Computed values

The (11-20) surface of GaAlP2 [P3m1] (5.7 Å film) was studied in PBE+D3(BJ), where its ionization potential (IP) equals 5.71 eV.
Within DFT (PBEsol), a (100)-oriented surface of tetragonal SnSi2 [I4_1/amd] (4.1 Å thick hydrogen-passivated film) is found to have an ionization potential (IP) of 4.71 eV.
Within r2SCAN meta-GGA, hexagonal AlW2N [P6_3/mmc] is found to have an electronic density of states near the Fermi level (within about 0.2 eV) of 0.449 states/eV per atom.
In experiments on the (10-10) surface of ZnO (P63mc), the ionisation energy is 7.82 eV ((10-10) face). Within PBE+rVV10L, a (10-10)-oriented surface of wurtzite zinc(II) oxide (8.4 Å thick layer) is found to have an ionization potential (IP) of 5.80 eV.
A sheet of Cr2I3Br3 was studied in HSE06 hybrid DFT (remark: doubtful), where its electron affinity χ equals 4.71 eV.
A (100)-oriented surface of tetragonal SnMnCa [P4/nmm] (8.9 Å thick layer) was studied in DFT (PBEsol) (remark: not the ground state), where its surface energy equals 0.98 J/m^2.
A neutral Sn-on-Pb antisite (SnPb) in a sheet of PbSi3C3Sn (32-atom simulation cell) was studied in DFT (PBEsol) (remark: doubtful), where its electronic density of states near the Fermi level (within about 0.4 eV) equals 0.209 states/eV per atom.
Within DFT-LDA, the (001) surface of theta-Al2O3 [C2/m] (16.3 Å film) is found to have a mean nearest-neighbour (NN) spacing of 1.761 angstrom, a slab thickness between the outermost nuclei of 15.25 angstrom and a minimum interatomic distance of 1.696 angstrom.
A Pb-for-Ga substitution (PbGa) in orthorhombic AlGaAsSb [Pmm2] (site fraction 1/8) was studied in DFT (PBEsol), where its lattice parameter a equals 4.201 angstrom, its length of lattice vector b equals 4.226 angstrom, its cell parameter along the c axis equals 5.960 angstrom, its mean dopant–neighbour distance over the 4 closest atoms equals 2.818 angstrom and its change in average atomic volume equals 2.522 %.
Measurements on NaCl (Fm-3m) find a formation enthalpy of -411 kJ/mol (298 K, thermochemical table). rocksalt table salt was studied in revPBE (remark: doubtful: it includes the strain energy of another functional's geometry), where its E_f equals -1.77 eV atom⁻¹.
A 2D form of Bi5SbSe9 was studied in DFT (PBEsol), where its electron affinity χ equals 5.07 eV.
Within DFT (PBE), a Ta-for-Hf substitution (TaHf) in monoclinic hafnia (x_Ta = 12.5%) (remark: doubtful) is found to have a largest single-site spin moment (m_max) of 0.559 μB.
Within PET-MAD-S 1.6 (machine-learned potential), a neutral Al vacancy (8-fold site) in IrCu2Al3 [Cmmm] (24-atom cell, from the pure elements) is found to have a ΔEf of 1.40 eV.
Within DFT (PBEsol), a neutral Mo-on-Ru antisite (Mo_Ru) in cubic RuMoV2 [Fm-3m] (32-atom cell, chemical potentials of the pure elements) is found to have a ΔEf of 0.40 eV.
Within r2SCAN meta-GGA, ScGaAlN3 [P3m1] is found to have an E_f of -1.29 eV atom⁻¹.
Within DFT (PBE), a neutral O vacancy (next to 4 Mg and 2 Zn) in Mg3ZnO4 [Cmmm] (32-atom cell, from the pure elements) is found to have a ΔEf of 5.31 eV.
Within DFT (PBEsol), orthorhombic PtZrSi2 [Pmn2_1] is found to have an average volume per atom of 15.5 Å3/atom.
orthorhombic B5P3As2 [Imm2] was studied in PET-OMat-S (machine-learned potential), where its E_f equals -0.24 eV atom⁻¹.
A (110)-oriented surface of orthorhombic ZnHgO2 [Cmmm] (6.1 Å thick layer) was studied in DFT (PBE), where its ionization potential (IP) equals 5.48 eV.
Within SevenNet-l3i5 (machine-learned potential), tetragonal ZrHfGe2O8 [I-4] is found to have an average volume per atom of 10.7 Å3/atom.
A (11-20)-oriented surface of rhombohedral CrAgTe2 [R3m] (4.1 Å thick layer) was studied in r2SCAN meta-GGA, where its net magnetic moment μ equals 0.75 μB per atom.
A 2D form of hexagonal GaInSe2 [P6_3mc] (layer number N = 1) was studied in HSE06@PBE, where its computed band gap equals 2.35 eV.
A Sn-for-Ga substitution (SnGa) in trigonal Al2GaN3 [P3m1] (site fraction 1/4) was studied in DFT (PBEsol) (remark: doubtful), where its total magnetization of the cell equals 0.424 μB and its largest single-site spin moment (m_max) equals 0.040 μB.
As measured, bulk RuP4 (h, triclinic, P-1) has a band gap of 0.64 eV (powder, 400 to 550 K, thermal gap, twice the resistivity activation energy, resistivity vs temperature). Within PBE0@PBE, a (001)-oriented surface of triclinic ruthenium tetraphosphide (11.7 Å thick layer) (remark: doubtful: the step to a band edge, which was taken from another method's bands, may not hold here) is found to have a computed min. direct gap of 1.681 eV.
Within PBE0, rhombohedral AlInSc2N4 [R-3m] is found to have a computed band gap of 3.29 eV.
In the lab, the (111) surface of Fe (Im-3m) shows a work function of 4.81 eV ((111) face). A (111)-oriented surface of bcc iron [Im-3m] (8.1 Å thick layer) was studied in DFT (PBE), where its work function equals 3.95 eV.
Within r²SCAN+D4, a 2D form of monoclinic BiSbTe3 [P2/m] (layer number N = 1) (remark: doubtful: it includes the strain energy of another functional's geometry) is found to have an E_f of -0.15 eV atom⁻¹.
Within HSE06 hybrid DFT, a (100)-oriented surface of orthorhombic Pb2MgCa2Sr [Pmn2_1] (10.2 Å thick layer) (remark: doubtful: the step to a band edge, which was taken from another method's bands, may not hold here) is found to have a work function of 3.41 eV.
Within vdW-DF-cx, the (11-20) surface of InAlO3 [R3c] (5.2 Å film) (remark: doubtful: it includes the strain energy of another functional's geometry) is found to have a surface energy of 1.54 J/m^2.
Within BLYP, a (001)-oriented surface of niningerite (magnesium sulphide) (12.9 Å thick layer) is found to have an ionization potential (IP) of 5.08 eV.
Measurements on AlN (wurtzite, P63mc) find an electron affinity of 1.9 eV (298 K). A (10-10)-oriented surface of wurtzite aluminum nitride [P6_3mc] (13.6 Å thick layer) was studied in BLYP, where its electron affinity χ equals 2.37 eV.
Within DFT (PBE), a neutral Pd-on-Au antisite in PdAu [R-3m] (32-atom cell, Au-rich) (remark: doubtful: it includes the strain energy of another functional's geometry) is found to have a ΔEf of 0.00 eV.